Calculated properties

r2SCAN+rVV10 predicts that BeLiRbTe2 (Cmme) has a bulk modulus of 23 GPa.

r2SCAN meta-GGA predicts that MoGe2 (molybdenum digermanide) (P6222) has a pressure coefficient dν/dP of the highest optical mode at Γ of 2.13 cm⁻¹ per GPa, a mode Grüneisen parameter γi for the highest zone-centre optical mode of 1.48, a pressure-induced shift rate of the highest-frequency Raman peak of 2.13 cm⁻¹ per GPa, a smallest zone-centre mode Grüneisen parameter γi (ω > 50 cm⁻¹) of 1.11, a bulk modulus K under hydrostatic loading of 175 GPa and a maximum phonon frequency ω_max at the Gamma point (no NAC) of 252 cm-1.

derived from AMSET without the carriers' screening of phonons (r2SCAN's bands fitted to HSE06's, with spin-orbit coupling), and from the phonons' Boltzmann equation (r2SCAN) predicts that Ba2YInTe5 (Cmc21) has a peak p-type ZT at 900 K with the lattice thermal conductivity scaled from 300 K of 0.586.

r2SCAN+U+rVV10 gives Cu3MgO14V4 (P1) a r2SCAN+U BTE 4ph share of heat-carrying phonon scattering at room temperature of 37.0 % and a mean free path at which the normalized cumulative κph reaches 0.5 at room temperature in r²SCAN+U BTE calculations of 1.0 nm.

r2SCAN meta-GGA gives N2ScZr (R-3m) a majority-minus-minority spin polarisation of the current of 0.00 %, a minimum plasma frequency over all directions of 6.30 eV, a maximum plasma frequency over all directions of 6.54 eV, a resistivity × mean free path (ρλ) of 10.6 10⁻¹⁶ Ω m², a ρλ along the best axis of 10.6 10⁻¹⁶ Ω m² and a worst-axis ρλ product of 10.7 10⁻¹⁶ Ω m².

r2SCAN meta-GGA gives Al4BaNi (Cmcm) a net magnetization of 0.00 Bohr magnetons per atom.

r2SCAN meta-GGA gives Pd3AgBi (P21/m) a crystallographic density Dx of 12.20 g/cc, an energy above the convex hull of competing phases of 24 meV atom⁻¹, an atomization energy per atom of 3.67 eV/atom and a N(EF) of 0.43 per eV per atom.

r2SCAN+rVV10 predicts that Ag2CaS2 (I41/amd) has a bulk modulus of 54 GPa.

Boltzmann equation in r2SCAN gives Ag2CuSbS4 (I-4) (temperature: 300) a r2SCAN BTE lattice thermal conductivity at room temperature, averaged over x, y and z of 0.59 W m-1 K-1, a lattice thermal conductivity along the least conductive direction at room temperature (r2SCAN) of 0.56 W m-1 K-1, a ratio of the largest to the smallest principal lattice thermal conductivity at room temperature calculated with r2SCAN of 1.07, a mean fractional phonon linewidth ⟨Γ/ω⟩ at room temperature from r²SCAN of 5.6 % and a coherence fraction κC/(κP + κC) at room temperature from r2SCAN BTE calculations of 21.00 %.

G0W0 with spin-orbit coupling predicts that Mg2GeSiN4 (Pmn21) has a calculated band gap of 4.54 eV.

r2SCAN meta-GGA gives B20 cobalt monosilicide (P213) a fraction of the positive contribution to thermal expansion canceled by modes with negative Grüneisen parameters at room temperature (r2SCAN) of 0.00 % and a mean linear thermal expansion coefficient at room temperature within the full quasi-harmonic approximation (r2SCAN) of 9.0 ×10⁻⁶ K⁻¹. Experimentally, it has a linear thermal expansion coefficient of 11.1 10⁻⁶/K (293 to 1073 K).

HSE06 hybrid DFT gives ordered AlAs0.5P0.5 (R3m) a calculated Eg^dir of 2.99 eV.

HSE06 hybrid DFT predicts that MgMnGe2O6 (C2/c) (remark: without scattering by spins) has a κph(300 K) along a from HSE06 Boltzmann transport calculations of 5.63 W m-1 K-1, a HSE06 phonon thermal conductivity in the b direction at room temperature from Boltzmann transport theory of 5.52 W m-1 K-1, a lattice thermal conductivity along the c axis at room temperature (BTE, HSE06) of 8.00 W m-1 K-1, an isotropic average of κl at room temperature in the absence of isotopic disorder (HSE06 Boltzmann transport calculation) of 6.67 W m-1 K-1 and a lattice thermal conductivity along the most conductive direction at room temperature from the Boltzmann transport equation with HSE06 of 9.44 W m-1 K-1.

HSE06 hybrid DFT predicts that Gd3O6Sc (R-3) has a calculated band gap of 5.87 eV.

r2SCAN meta-GGA gives CaGeHfO5 (P-1) (treated as non-magnetic) an E_f of -3.01 eV/atom.

r2SCAN meta-GGA gives RbCuHfSe3 (Cmcm) a calculated band gap of 0.63 eV. When it is measured, the band gap is 1.2 eV (powder, diffuse reflectance).